Calculated properties

SG4 run on barium calcium tungstate (Ba2CaWO6) (space group C2/m, No. 12) finished: computed lowest direct band-gap energy E_dir = 2.906 eV; vs lab value: Ba2CaWO6 (I4/m): optical gap = 3.6 eV (at room temperature, from the onset of optical absorption)
DFT-PBEsol run on Ga3Ge2PtSr3 (space group P-62m, No. 189) finished: c44 = 52.95 GPa, VRH Poisson's ratio = 0.260, aggregate compressional wave velocity V_P = 3.913 km/s, polycrystalline transverse sound velocity = 2.229 km/s, Debye temperature Θ_D from the average sound velocity = 262.8 K